Computed values

At the DFT (PBEsol) level, orthorhombic Cr1 Ge2 S3 [Immm] (+1.2% axial strain in the [001] direction) shows an a-axis length of 3.647 Å, a cell parameter along the b axis of 5.225 Å, a lattice parameter c of 11.20 Å, a mass density of 4.566 g/cm3, a mean NN distance of 2.548 Å and a shortest Ge–neighbor distance in the first coordination shell of 2.607 Å. At the DFT (r2SCAN) level, orthorhombic InI (indium(I) iodide) [Cmcm] (+0.8% axial strain in the [010] direction) shows a longest I bond length in the first coordination shell of 3.470 Å and a strain averaged over the two transverse directions of -0.119 %. According to PBE+D3(BJ), edgarbaileyite (Hg6Si2O7) (-0.8% axial strain in the [100] direction) has a longest Si bond length in the first coordination shell of 1.659 Å and a strain averaged over the two transverse directions of 0.353 %. According to DFT (PBEsol), cotunnite (PbCl2) [Pnma] (+0.8% uniaxial strain along [100]) has a longest Cl bond length in the first coordination shell of 3.080 Å and a strain averaged over the two transverse directions of -0.229 %. At the DFT (PBEsol) level, Bi2Se [P-3m1] (+2.4% biaxial strain in the (10-10) plane) shows a volume of 30.7 Å³ per atom. At the DFT (PBEsol) level, trigonal Fe2 Pd1 Pt1 [P3m1] shows a mass density of 12.76 g/cm3, a mean NN distance of 2.597 Å, an a-axis length of 2.674 Å, a lattice parameter c of 8.686 Å and a ⟨d⟩ from the Pt site to its 12 NNs of 2.706 Å. At the DFT (PBEsol) level, hexagonal MnB2 (manganese diboride) [P6/mmm] (ε_biax = +0.8% in the (0001) plane) shows a calculated electronic band gap of 0.00 eV. In the lab, unstrained MnB2 (P6/mmm) shows a band gap of 0 eV (a metal, no gap). At the DFT (PBEsol) level, monoclinic Mg3 Pb3 S8 Zn2 [C2/m] (remark: doubtful: the cell isn't fully relaxed) shows a hole effective mass (harmonic mean over directions) of 0.372 mₑ. According to DFT (PBEsol), monoclinic Mn5 O8 [C2/m] has a highest spin magnetic moment among all atomic sites of 3.426 μ_B. In the lab, it shows an ordered moment of 2.4 μB (for Mn, 9 K, neutron powder diffraction). According to EAM (force field), hexagonal ordered W0.5Mo0.5Co3 [P-6m2] (+3% axial strain in the [11-20] direction) has an energy relative to the unstrained structure of -54.42 meV per atom and a uniaxial stress σ (positive in tension) of -7.428 GPa. At the MACE-MPA-0 (machine-learned potential) level, Sc5FeSb3 [P63/mcm] shows a second-order elastic constant C44 of 27.43 GPa, a Poisson's ratio νH in the Hill approximation of 0.278, an isotropic aggregate VP of 4.457 km s⁻¹, a S-wave velocity of the polycrystalline material of 2.473 km s⁻¹ and an elastic-constant Debye temperature TD of 295.0 K. According to DFT-LDA, trigonal B1 Ga1 P2 [P3m1] has a Voigt–Reuss–Hill shear modulus of 85.95 GPa, a Young's modulus E in the Hill approximation of 207.0 GPa, a second-order elastic constant C11 of 228.4 GPa, a second-order elastic constant C12 of 54.14 GPa and a second-order elastic constant C13 of 41.81 GPa. According to DFT-LDA, wurtzite Si0.5Ge0.5 (-2% axial strain in the [1-100] direction) has a lowest zone-centre optic mode frequency (negative when imaginary) of 71.35 cm⁻¹. At the PET-OMat-S (machine-learned potential) level, tetragonal K1 La1 O6 Ti2 [I-42m] (+2% axial strain in the [001] direction) shows a volume of 12.2 Å³ per atom. According to DFT (PBEsol), triclinic La4 Lu1 O12 Sc3 [P-1] ([010], [100] shear strain component = +4.5%) has an energy relative to the unstrained structure of 6.791 meV per atom and a shear stress of 3.588 GPa. At the DFT-LDA level, monoclinic Ga1 Hg1 P2 Zn1 [P2/m] shows an average DOS within approximately ±0.2 eV of the Fermi level of 0.326 states/eV per atom. According to DFT (r2SCAN), orthorhombic Au1 K4 Mn1 O5 [Cmcm] has a total magnetic moment per atom of 0.36 μB/atom. According to HSE06@PBE, monoclinic Ga1 In5 P6 [Pm] (uniaxial ε_[010] = -4.5%, ε⊥ = 0) has a calculated electronic band gap of 1.52 eV. At the EAM (force field) level, rhombohedral Cu4 Ni2 Pt1 [R3m] (+2% axial strain in the [0001] direction) shows a volume of 12.0 Å³ per atom. According to DFT (PBE), tetragonal Mo1 N2 Zr1 [P4/mmm] has a mass density of 7.996 g/cm3, a mean NN distance of 2.231 Å, an a-axis length of 3.155 Å, a lattice parameter c of 4.488 Å and a ⟨d⟩ from the Mo site to its 6 NNs of 2.235 Å. At the DFT (PBEsol) level, Pd5InAs [P4/mmm] (+3% biaxial strain in the (001) plane) shows a lattice strain perpendicular to the (001) planes of -3.155 %. At the DFT (PBE) level, rhombohedral Al2 Ba1 Hf1 O6 [R32] shows an E_f of -2.85 eV per atom. At the PET-OMat-S+D3(BJ) (machine-learned potential) level, tetragonal ZrO2 (zirconium oxide) [P42/nmc] (2.5 GPa) (remark: without LO-TO splitting) shows a highest Γ-point phonon frequency of 647 cm⁻¹. When ZrO2 (tetragonal, P42/nmc) at ambient pressure is measured, the highest zone-centre phonon is 648 cm⁻¹ (powder, Raman spectroscopy). According to DFT-LDA, Hf3Zr4N7 [C2/m] has an average DOS within approximately ±0.4 eV of the Fermi level of 0.300 states/eV per atom. At the PET-OMat-S (machine-learned potential) level, NbAs [I41md] (-1.5% biaxial strain in the (100) plane) shows an energy relative to the unstrained structure of 5.729 meV per atom and a mean in-plane stress (negative in compression) of -3.466 GPa. At the DFT (PBE) level, SnGeSi [Pmm2] (+1.5% uniaxial strain along [001], other dimensions held) shows an average DOS within approximately ±0.4 eV of the Fermi level of 0.096 states/eV per atom. At the DFT (PBEsol) level, hexagonal BaReH9 (barium nonahydridorhenate) [P63/mmc] (with the lattice vectors of SrReH9) shows a calculated Eg (direct) of 3.365 eV. At the DFT (PBEsol) level, a two-dimensional crystal of Bi1 Sb1 Se2 Te1 shows a CBM depth below vacuum of 4.84 eV. According to LDA+U, tetragonal ordered Sr0.5Ca0.5SnO3 [P4/mmm] (remark: doubtful) has a hole effective mass (harmonic mean over directions) of 0.969 mₑ. At the PET-OMat-S+D3(BJ) (machine-learned potential) level, SnGeSiN4 [Cm] shows a Voigt–Reuss–Hill shear modulus of 161.1 GPa and a Young's modulus E in the Hill approximation of 388.6 GPa. At the DFT (PBE) level, TiN (titanium mononitride) shows an average DOS within approximately ±0.2 eV of the Fermi level of 0.396 states/eV per atom and a mean magnitude of the group velocity on the Fermi surface of 7.397 10⁵ m/s. According to DFT (r2SCAN), ScYAl2O6 [P4/mmm] has a hole effective mass (harmonic mean over directions) of 0.723 mₑ.